Compound; Space group; System; Theory; Remark; Result; experimental value
Sc5Rh4Sn; P4/mmm; -; r2SCAN; -; "length of lattice vector a 3.171 Å; lattice constant c 17.73 Å; mass per unit volume 7.032 g/cc; mean nearest-neighbor separation 2.815 Å; shortest interatomic contact 2.772 Å"; -
S4TaTl3; #217; -; r2SCAN; -; length of lattice vector a 7.746 Å; a = 7.67 Å (diffraction)
AlSb; F-43m; -; r2SCAN; -; length of lattice vector a 6.177 Å; a = 6.1 Å (zinc blende)
CaMo6Te6; #174; -; r2SCAN; -; "length of lattice vector a 9.232 Å; lattice constant c 4.590 Å"; -
Co3Ir5; #65; -; r2SCAN; -; "length of lattice vector a 7.424 Å; b lattice parameter 7.573 Å; lattice constant c 3.744 Å"; -
P2PrRu2; #139; -; PBEsol; -; "length of lattice vector a 4.027 Å; lattice constant c 9.648 Å; mass per unit volume 8.595 g/cc; mean nearest-neighbor separation 2.494 Å; shortest interatomic contact 2.343 Å"; -
La2P2Pd5; #123; -; r2SCAN; -; "length of lattice vector a 4.248 Å; lattice constant c 9.057 Å"; -
FePt8; -; (100) film, about 8 Å thick ({110} on the underlying cubic axes); PBEsol; -; "length of lattice vector a 3.883 Å; b lattice parameter 8.260 Å; mean nearest-neighbor separation 2.661 Å; thickness between the outermost atoms 6.713 Å"; -
MgNa4Se6Si2; #5; In_Si, 1 in 4; r2SCAN; -; "length of lattice vector a 7.697 Å; b lattice parameter 12.03 Å; lattice constant c 7.132 Å; avg. dopant–NN distance (4 neighbors) 2.582 Å; ΔV/V (per-atom volumes) 3.039 %"; -
Bi4O4Se3; #38; -; r2SCAN; -; "length of lattice vector a 8.380 Å; b lattice parameter 3.925 Å; lattice constant c 13.27 Å"; -
Au4CuInSn6; #1; -; r2SCAN; -; "length of lattice vector a 4.330 Å; b lattice parameter 5.558 Å; lattice constant c 11.88 Å"; -
Ag13Pd3; #38; Au_Ag (site 4 of 7), 1 in 26; r2SCAN; -; "length of lattice vector a 8.203 Å; b lattice parameter 7.952 Å; lattice constant c 8.221 Å; avg. dopant–NN distance (12 neighbors) 2.883 Å; ΔV/V (per-atom volumes) 0.048 %"; -
A-Gd2O3; -; As_O (4-fold site), 1 in 18; PBEsol; -; "length of lattice vector a 3.781 Å; lattice constant c 5.945 Å; avg. dopant–NN distance (4 neighbors) 2.713 Å; ΔV/V (per-atom volumes) 6.306 %"; -
AuCuRh2Sc4; #166; Ni_Cu, 1 in 4; r2SCAN; -; "length of lattice vector a 4.605 Å; lattice constant c 22.61 Å; avg. dopant–NN distance (8 neighbors) 2.767 Å; ΔV/V (per-atom volumes) -0.411 %"; -
C3Hf5N4Zr2; #8; -; r2SCAN; -; "length of lattice vector a 5.629 Å; b lattice parameter 3.250 Å; lattice constant c 18.67 Å"; -
epsilon-NNi3; -; Al_Ni, 1 in 18; r2SCAN; -; "length of lattice vector a 4.598 Å; lattice constant c 4.248 Å; avg. dopant–NN distance (2 neighbors) 1.983 Å; ΔV/V (per-atom volumes) 1.295 %"; -
As5BGa2In2; #119; Te_B, 1 in 5; r2SCAN; -; "length of lattice vector a 4.045 Å; lattice constant c 28.79 Å; avg. dopant–NN distance (4 neighbors) 2.866 Å; ΔV/V (per-atom volumes) 2.804 %"; -
SnGeSi4N8; Pm; Ga substituting for Si (site 3 of 4), 1 in 8; PBEsol; -; "length of lattice vector a 7.913 Å; b lattice parameter 3.038 Å; lattice constant c 7.995 Å; avg. dopant–NN distance (4 neighbors) 1.867 Å; ΔV/V (per-atom volumes) 2.271 %"; -
MgPt2; #141; Zn_Mg, 1 in 8; r2SCAN; -; "length of lattice vector a 3.913 Å; lattice constant c 23.94 Å; avg. dopant–NN distance (12 neighbors) 2.780 Å; ΔV/V (per-atom volumes) -0.615 %"; -
AlFeMnTi; #216; -; r2SCAN; doubtful; length of lattice vector a 6.036 Å; -
In3GaAs3Sb; R3m; Fe substituting for Ga, 1 in 4; r2SCAN; -; "length of lattice vector a 4.323 Å; lattice constant c 42.37 Å; avg. dopant–NN distance (4 neighbors) 2.568 Å; ΔV/V (per-atom volumes) -0.052 %"; -
TiRhZn; Cmcm; -; r2SCAN; -; "length of lattice vector a 4.191 Å; b lattice parameter 8.474 Å; lattice constant c 5.037 Å; mass per unit volume 8.027 g/cc; mean nearest-neighbor separation 2.574 Å; mean nearest-neighbour (NN) distance of zinc for a coordination number of 12 2.758 Å"; -
Au2BaBiIn; #119; Cd_In, 1 in 5; r2SCAN; -; "length of lattice vector a 4.749 Å; lattice constant c 12.24 Å; avg. dopant–NN distance (4 neighbors) 2.972 Å; ΔV/V (per-atom volumes) -0.216 %"; -
Nb4N5; I4/m; -; r2SCAN; -; "length of lattice vector a 6.883 Å; lattice constant c 4.278 Å"; a = 6.873, c = 4.298 Å (diffraction)